First-principles data

With EAM (force field), we obtain for AuAg in P-6m2 a bulk modulus B of 137 GPa. With PET-OMat-S+D3(BJ) (machine-learned potential), we obtain for Ag2BiSbS4 in C2/m a bulk modulus B of 72 GPa. Calculations on B4P3N in P-43m with LDA yield a bulk modulus B of 200 GPa. Calculations on Ga2TeSe in R3m with PET-MAD-S 1.6+D3(BJ) (machine-learned potential) yield a bulk modulus B of 29 GPa. With MACE-MPA-0 (machine-learned potential), we obtain for InAlN2 in P3m1 (lattice parameters set to ScAlN2 values) a bulk modulus B of 185 GPa. With PET-OMat-S (machine-learned potential), we obtain for ZnAuAg2 in Pmm2 a bulk modulus B of 99 GPa. With RPBE, we obtain for AuZn in Pm-3m (on the lattice of CuZn) a bulk modulus B of 287 GPa. Calculations on AgBiF4 in R-3m with PBE+D3 yield a bulk modulus B of 67 GPa. Calculations on In3Ga3P5As in P3m1 with PBE yield a bulk modulus B of 63 GPa. Calculations on TaTe4 in P4/mcc with MACE-MPA-0 (machine-learned potential) yield a bulk modulus B of 39 GPa. Calculations on L12 AuAg3 with EAM (force field) yield a bulk modulus B of 113 GPa. With PBE, we obtain for NaCl-type CuO a bulk modulus B of 178 GPa. Calculations on ZnHg3Se4 in P-43m with r2SCAN yield a bulk modulus B of 53 GPa. With PET-OMAD-S+D3(BJ) (machine-learned potential), we obtain for CdCl2 in R-3m a bulk modulus B of 26 GPa. Experimentally, Ca2SiO4 (P21/c) has a bulk modulus of 103 GPa (powder). Calculations on Ca2SiO4 in P21/c with rigid-ion Morse (force field) yield a bulk modulus B of 80 GPa. With SevenNet-l3i5 (machine-learned potential), we obtain for InGaAsBi in P3m1 a bulk modulus B of 37 GPa.